Q: What does DFT-LDA give for the (110) facet of monoclinic Ta3Hf2 (C2/m) (thickness t = 8.8 Å)?
A: The mean distance to the nearest neighbour is 2.693 Å, the distance between the film's outermost nuclei is 7.369 Å and the shortest distance between two atoms is 2.609 Å.

Task: estimate the LDA (VWN) result for the (110) facet of L10 PtPd (P4/mmm) (thickness t = 17.5 Å) (remark: doubtful: it includes the strain energy of another functional's geometry).
Answer: surface energy 2.33 J/m²

Q: What does DFT (PBEsol) give for tetragonal Ga3Ta2 (P4/m)?
A: The energy of formation is -0.19 eV per atom.

Q: What does DFT (r2SCAN) give for the (001) facet of rock-salt TiC (Fm-3m) (thickness t = 10.7 Å)?
A: The density of states within about 0.2 eV of the Fermi level is 0.132 states/eV per atom.

Task: estimate the DFT-LDA result for a 2D sheet of monoclinic Sn3S2Se4 (Cm) (N = 2 layers) (remark: doubtful).
Answer: ionization potential 6.31 eV

Q: What does hybrid DFT (HSE06) give for zinc-blende Si0.5Ge0.5?
A: The calculated band gap is 1.11 eV.
When Si0.5Ge0.5 (alloy, amorphous) is measured, the optical gap is 1.43 eV (film, hydrogenated a-Si,Ge:H, about 50 at.% Ge, magnetron sputtered, Tauc plot).

Task: estimate the DFT (r2SCAN) result for a substitutional chlorine impurity at the sulfur site (Cl_S) (next to 3 Ti) in hexagonal TiCuNa2S4 (P-6m2) (x_Cl = 6.25%).
Answer: lattice constant a 4.070 Å, lattice constant c 11.65 Å, mean distance from the doped site to its 3 nearest neighbours 2.404 Å and change in volume per atom 0.630 %

Q: What does DFT (PBE) give for the (010) facet of monoclinic ordered Sb2Se1.5Te1.5 (C2/m) (thickness t = 4.1 Å)?
A: The ionization potential is 5.00 eV.

Task: estimate the HSE03 result for a 2D sheet of rhombohedral SnSb2Te4 (R-3m) (N = 2 layers).
Answer: ionization potential 4.89 eV

Task: estimate the AM05 result for orthorhombic CdYRbAs2 (Cmc21) (remark: doubtful: it includes the strain energy of another functional's geometry).
Answer: energy of formation -0.72 eV per atom

Q: What does DFT-LDA give for a substitutional iridium impurity at the ruthenium site (Ir_Ru) in trigonal RuVTiC (P-3m1) (x_Ir = 25%)?
A: The density of states within about 0.4 eV of the Fermi level is 0.694 states/eV per atom.

Task: estimate the DFT (r2SCAN) result for the neutral titanium self-interstitial (Ti_i) in trigonal TiHfSSe3 (P3m1) (24-atom supercell, referenced to the pure elements) (remark: doubtful: it includes the strain energy of another functional's geometry).
Answer: defect formation energy -1.58 eV

Task: estimate the SevenNet-l3i5 (machine-learned potential) result for Al2PSb (Cm).
Answer: shear modulus (Hill average) 27.64 GPa, Young's modulus (Hill average) 71.66 GPa, elastic constant C11 96.98 GPa, elastic constant C12 37.55 GPa, elastic constant C13 39.09 GPa and elastic constant C33 103.1 GPa

Task: estimate the RPBE result for wurtzite GaAs.
Answer: calculated smallest direct gap 0.617 eV
In experiments on GaAs (zincblende, F-43m), the band gap is 1.42 eV (300 K, spectroscopic ellipsometry).

Q: What does PET-MAD-S 1.6 (machine-learned potential) give for tetragonal Nb2Ti2C3N (I4/mmm)?
A: The volume is 10.6 Å³ per atom.

Q: What does DFT (r2SCAN) give for In substituting for Cr in CrReO4 (P-43m) (1 in 8)?
A: The net spin moment of the cell is 35 μB and the largest spin moment on one atom is 3.394 μB.

Task: estimate the DFT-LDA result for the (0001) facet of β-Ge3N4 (P63/m) (thickness t = 4.7 Å).
Answer: calculated smallest direct gap 0.312 eV

Task: estimate the DFT-LDA result for the (10-10) facet of wurtzite AlN (P63mc) (thickness t = 16.2 Å).
Answer: calculated smallest direct gap 3.098 eV
Experiment gives bulk AlN (P63mc) a band gap of 6.1 eV.

Task: estimate the DFT (PBE) result for a substitutional nitrogen impurity at the oxygen site (N_O) (site 1 of 2) in tetragonal TaKO3 (P4/mmm) (-1% (001) epitaxial strain, dopant fraction 1/18).
Answer: lattice constant a 3.988 Å, lattice constant c 4.051 Å, mean distance from the doped site to its 2 nearest neighbours 2.009 Å and change in volume per atom 0.192 %

Q: What does HSE06@PBE give for the (100) facet of orthorhombic AgLiF2 (Pmn21) (thickness t = 9.4 Å)?
A: The calculated band gap is 2.82 eV.

Task: estimate the DFT (PBEsol) result for trigonal WZrN2 (P3).
Answer: lattice constant a 5.213 Å and lattice constant c 5.839 Å

Task: estimate the rSCAN result for the (0001) facet of hexagonal-diamond Ge (P63/mmc) (film thickness: 6.6 Å, termination: H).
Answer: electron affinity 3.85 eV

Task: estimate the PET-MAD-S 1.6 (machine-learned potential) result for orthorhombic PdPtGe2 (Pmn21).
Answer: volume 16.3 Å³ per atom

Task: estimate the DFT (PBE) result for the (100) surface of rutile GeO2 (P42/mnm) (11.2 Å film).
Answer: mean distance to the nearest neighbour 1.882 Å, distance between the film's outermost nuclei 10.96 Å and shortest distance between two atoms 1.845 Å

Q: What does DFT (PBE) give for the (11-20) facet of trigonal Zn4SSe2Te (P3m1) (thickness t = 6.1 Å)?
A: The electron affinity is 3.61 eV.

Task: estimate the DFT (PBE) result for a neutral H interstitial in MgGeN2 (R-3m) (28-atom cell, from the pure elements).
Answer: defect formation energy 2.54 eV

Q: What does PET-OMAD-S (machine-learned potential) give for rhombohedral ordered CdSe0.5Te0.5 (R3m)?
A: The volume is 31.1 Å³ per atom.

Q: What does DFT-LDA give for rhombohedral GeBi2Te4 (R3m)?
A: The lowest optical phonon at the zone centre (negative if imaginary) is 37.89 cm⁻¹.

Q: What does Stillinger-Weber (force field) give for rhombohedral Zn4HgCd3Se8 (R3m)?
A: The elastic constant C44 is 22.78 GPa, the highest zone-centre vibration of the computed cell is 317.6 cm⁻¹, the energy of mixing from CdZnSe2 and HgZnSe2 in the R3m structure is 0.095 meV/atom, the Poisson's ratio (Hill average) is 0.298, the longitudinal speed of sound in a polycrystal is 4.061 km/s and the transverse speed of sound in a polycrystal is 2.180 km/s.

Q: What does DFT-LDA give for a 2D sheet of monoclinic Sn2HfSe6 (C2/m) (N = 2 layers)?
A: The electron affinity is 5.87 eV.

Q: What does LAK give for monoclinic AlSc3GaInN6 (Cm) (remark: doubtful: it includes the strain energy of another functional's geometry)?
A: The energy of mixing from InGaAl4N6 and InGaSc4N6 in the Cm structure is 55.17 meV/atom.

Q: What does DFT (PBEsol) give for a neutral oxygen-site vacancy (V_O) (site 4 of 4) in tetragonal Nb2HfBa3O9 (P4/mmm) (30-atom supercell, referenced to the pure elements)?
A: The defect formation energy is 6.75 eV.